First-principles data

Compound  Symmetry  Case  Functional  Remark  Electron affinity (EA) [eV]  measured
SrBiO2Br(010)  P21/m, #11  6.4 Å slab  LDA  doubtful: the cell's symmetry or starting geometry may have kept it from a lower structure  2.38  -
YScTe3  P21/m  (010) surface, 8.4 Å film  HSE06  -  4.47  -
CaHfN2(11-20)  R-3m, #166  11.4 Å slab  r2SCAN  -  2.16  -
SrZrO3  C2/c  (010) surface, 10.0 Å film  MS-B86bl  -  1.68  -
YScN2(10-10)  R-3m, #166  3.8 Å slab  HSE12  -  1.55  -
SnGeSeTe  R3m  (010) surface, 8.3 Å film  AM05  -  3.89  -
MgCdZn2Se4(010)  Cm, #8  6.2 Å slab  LDA  -  4.01  -
Rb2ZnAsH(100)  P21/m, #11  13.4 Å slab  PBEsol  -  0.90  -
BeCdSe2(100)  Pmn21, #31  9.7 Å slab  PBEsol  -  3.81  -
KUF6(11-20)  R-3, #148  7.7 Å slab  HSE06  -  4.49  -
Hg3STe2(010)  Imm2, #44  13.4 Å slab  HSE06  -  4.51  -
Al2BP2As(100)  I-4m2, #119  3.6 Å slab  r2SCAN  -  3.42  -
CdZnTe2  Pmc21  (010) surface, 7.7 Å film  LDA  -  3.93  -
germanium monoselenide(010)  Imm2, #44  15.8 Å slab  PBEsol  -  4.60  GeSe (Pnma): electron affinity = 4.27 eV (ionisation energy less the band gap)
Pb3CdS2Se2(10-10)  R-3m, #166  6.0 Å slab  PBEsol  -  4.55  -
Bi2Se2Te  R3m, #160  nanosheet, 2 ML  LDA  doubtful  4.58  -
HfZrTiS6  Cm, #8  nanosheet, 1-layer slab  r²SCAN+rVV10  -  5.60  -
lithium aluminum selenide(110)  I-42d, #122  8.3 Å slab  LAK  -  2.93  -
orthorhombic GdVO3(100)  -  8.4 Å slab  HSE06  not the ground state; doubtful  2.23  -
InAl2As3(100)  Pmn21, #31  6.2 Å slab  r2SCAN  -  4.71  -
K2HfH6(10-10)  P-62m, #189  16.3 Å slab  HSE06  -  0.58  -
PtGeTe(010)  Pca21, #29  12.6 Å slab  r2SCAN  -  5.03  -
SnGeSSe(100)  Pmmn, #59  4.0 Å slab  PBEsol  -  3.76  -
cesium tetrahydroborate(001)  F-43m, #216  3.6 Å slab  r2SCAN  -  0.55  -
KFeCl4  P21/c  (001) surface, 14.6 Å film  LDA  -  6.09  -
Li2CaAg2P2(10-11)  R-3m, #166  10.9 Å slab  HSE06  -  2.89  -
MgCdSe2  R-3m  (11-20) surface, 7.9 Å film  LDA  -  4.86  -
HfSnS4  P21/m, #11  nanosheet, 1-layer slab  rev-vdW-DF2  -  5.45  -
BaCu2Te2(010)  Pnma, #62  8.8 Å slab  HSE06  -  2.38  -
gallium vanadate(001)  C2/m, #12  18.6 Å slab  r²SCAN+D3(BJ)-ATM  -  4.83  -
tetragonal thallium monosulfide(100)  I4/mcm, #140  11.5 Å slab  r²SCAN+rVV10  -  4.60  -
LaBiO2Se(010)  P21/m, #11  4.1 Å slab  r²SCAN+D4  -  1.94  -